Computed values

Ge9 Si1 [I-4m2], sheared by +1.2% between the [001] and [100] axes; DFT-HSE06 (remark: doubtful: the step to a band edge, which was taken from another method's bands, may not hold here); calculated band-gap energy 0.80 eV
As1 Ni1 Sc1 [F-43m]; mBJ; hole eff. mass (directional harmonic avg.) 0.290 m₀
As1 Ga1 In1 Sb1 [Pmm2]; DFT-PBE; compression modulus 46 GPa
S4 Sn1 Ta1, 2D sheet, strained +2.4% along both in-plane axes; DFT-PBE; mean nearest-neighbor separation 2.510 Å; height difference Δz between the highest and lowest atoms 2.801 Å; shortest Sn–neighbor distance in the first coordination shell 2.648 Å; d_max from Sn to its first coordination shell 2.704 Å
Ge1 Si1 W1 [Cm]; PET-OMat-S (machine-learned potential); min. optical phonon freq. at Γ (imag. as negative) 86.91 1/cm
Y2Sc4AlN7 [Imm2]; DFT-PBE; d_max from N to its first coordination shell 2.389 Å
Mo2 N3 W1 [P63/mmc], -2.4% (0001) biaxial strain, out-of-plane dimension fixed; PET-OMat-S (machine-learned potential); strain energy per atom 30.14 meV per atom; mean in-plane stress σ∥ (positive = tensile) -21.20 GPa
Ba2CaTi3O9 [P4/mmm]; rigid-ion Morse (force field); compression modulus 166 GPa
C1 Mg1 N2 [R-3m]; MACE-MPA-0 (machine-learned potential); min. optical phonon freq. at Γ (imag. as negative) 224.4 1/cm
Ge1 Ni2 Si1 [Pmm2]; MS2; enthalpy of formation -0.28 eV atom⁻¹
Ir2 Nb1 O8 Ti1 [Cmmm]; DFT-r2SCAN (remark: doubtful: it includes the strain energy of another functional's geometry); enthalpy of formation -2.03 eV atom⁻¹
Fe7Ni [P-6m2]; MACE-MPA-0 (machine-learned potential); atomic volume 11.1 Å³/atom
N3 Nb1 Ti1 V1 [Imm2], (100)-plane biaxial strain: +3%; DFT (LDA) (remark: doubtful); strain energy per atom 32.03 meV per atom
B20 NiSi [P213], uniaxial [110] strain of -1.5%; AM05; atomic volume 11.0 Å³/atom; vs measured: unstrained NiSi (Pnma): volume = 12.09 Å³/atom (diffraction)
LiCoFeF6 [P321]; PBE+U; atomic volume 11.4 Å³/atom
CsCl-type CoAl, at 20 GPa; DFT (LDA); atomic volume 10.1 Å³/atom
rocksalt SiC [Fm-3m], (001)-plane biaxial strain: +1%; GFN1-xTB (tight binding); calculated direct band gap 5.583 eV; vs measured: unstrained SiC (cubic, F-43m): smallest direct gap = 6.0 eV (300 K)
Br3 In1 Mn1 [R3m]; DFT-PBEsol (remark: not the ground state; without LO-TO splitting); top zone-centre optical mode 166 1/cm
B2NP [P3m1]; DFT (LDA); atomic volume 8.5 Å³/atom
As1 Cd2 Cl1 [P3m1], (0001)-plane biaxial strain: -1.2%; PET-OMAD-S+D3(BJ) (machine-learned potential); atomic volume 27.1 Å³/atom
S5 Se1 Sn3 [P3m1], +1.5% (0001) biaxial strain, out-of-plane dimension fixed; PBE+D3(BJ); calculated band-gap energy 0.89 eV
K1 La1 O6 Sn2 [P4/mmm], at 5 GPa; DFT-r2SCAN; atomic volume 13.1 Å³/atom
RuNiCuAl [P4mm]; DFT-PBE; average DOS within approximately ±0.2 eV of the Fermi level 1.003 states/eV per atom
Be1 Mg2 Te6 Zn3 [P3m1]; PET-MAD-S 1.6 (machine-learned potential); Hill-averaged shear modulus GH 20.25 GPa; Young's modulus (Voigt–Reuss–Hill average) 52.50 GPa; elastic constant C11 73.51 GPa; elastic constant C12 27.45 GPa; elastic constant C13 24.53 GPa; elastic constant C33 87.00 GPa
Ge3 N8 Si3 [R3]; MACE-MPA-0 (machine-learned potential); enthalpy of formation -0.51 eV atom⁻¹
Ge2 O6 Zr1 [C222]; DFT-PBE; atomic volume 19.9 Å³/atom
Cr1 O8 Ta3 [Immm], in the V3CrO8 lattice; DFT-PBE; net magnetic moment μ 0.22 μB/atom
Al1 Ga1 N2 [P3m1], at 3 GPa; DFT-PBE; atomic volume 11.1 Å³/atom
C2 V1 Zr1 [R-3m], uniaxial [11-20] strain of -3.6%; DFT-PBE; average DOS within approximately ±0.2 eV of the Fermi level 0.443 states/eV per atom; average Fermi velocity 3.994 10⁵ m/s; strain energy per atom 19.59 meV per atom; uniaxial stress (+ tensile, − compressive) -16.02 GPa
O6 Sn1 Sr2 Zr1 [I4/m]; SevenNet-0 (machine-learned potential); min. optical phonon freq. at Γ (imag. as negative) -84.33 1/cm
Mo3 O12 Re1 [Pm]; rVV10; enthalpy of formation -1.99 eV atom⁻¹
Mn1 Si1 [Pm-3m]; optB88-vdW; calculated band-gap energy 0.00 eV; vs measured: Mn1 Si1 (P213): band gap = 0 eV (a metal, no gap)